First-principles data

B6As5Sb in Cm, on the lattice of B6P5Sb | mTASK | calculated band-gap energy 0.95 eV
MnCoLiAu6 in Cm | PBEsol | DOS within ~0.2 eV of EF 0.743 states/eV per atom | spin polarization near the Fermi level -61.91 % | largest atomic spin magnetic moment 3.970 μB
trigonal SnPtS₃Te in No. 156, uniaxial [11-20] strain of +1.6% | rev-vdW-DF2 | V/N 22.9 Å3/atom
Si5C3 in P-4m2, at 6 GPa | PBEsol | V/N 11.4 Å3/atom
orthorhombic Sc₆CoNi in No. 47 | PET-OMat-S (machine-learned potential) | V/N 20.3 Å3/atom
tetragonal barium manganese arsenide in No. 139, -1% isotropic strain within the (100) plane | PBEsol | DOS within ~0.2 eV of EF 0.238 states/eV per atom | largest atomic spin magnetic moment 3.164 μB | strain energy 1.619 meV atom⁻¹ | mean biaxial stress (tension positive) -1.163 GPa [measured: unstrained BaMn2As2 (ThCr2Si2 type, I4/mmm): ordered moment = 3.9 μB (for Mn)]
rhombohedral Ca₄NiSe₆ in No. 167 | PET-OMAD-S (machine-learned potential) | bulk modulus K 38 GPa
Ba3Sc2HfO9 in P-3m1 | PBEsol | enthalpy of formation -3.12 eV atom⁻¹
triclinic C₂₀H₂₀S₂ in No. 2, pressure: 0.5 GPa | HSE06+D3 | longest center-to-vertex distance in the C coordination polyhedron 1.499 Å | (V − V0)/V0 -4.760 %
orthorhombic bismuth vanadium tetraoxide in No. 63 | r2SCAN | average electron effective mass 1.02 m0
Y2Ru3Cu in R-3m, +1.2% biaxial strain in the (0001) plane | r2SCAN | lattice parameter along the a axis 5.313 Å | c-axis length 12.92 Å | volumetric mass density 8.587 g/cm^3 | average nearest-neighbor distance ⟨dNN⟩ 2.794 Å | shortest Y nearest-neighbour distance 3.094 Å | longest center-to-vertex distance in the Y coordination polyhedron 3.271 Å
MgAlInGeO6 in R3 | PBE0 | calculated band-gap energy 5.67 eV
HoPo in I4/mmm, +1% biaxial strain in the (001) plane | PBEsol | magnetic moment 0.00 μ_B/atom
trigonal PbMnWO₆ in No. 149, magnetic configuration: parallel | AM05 | largest atomic spin magnetic moment 2.617 μB
orthorhombic TiV₂Cr in No. 71 | PBEsol | bulk modulus K 185 GPa
tetragonal Ba₃Bi₂O₇ in No. 139, +2% isotropic strain within the (001) plane | r2SCAN | out-of-plane strain normal to (001) -1.265 %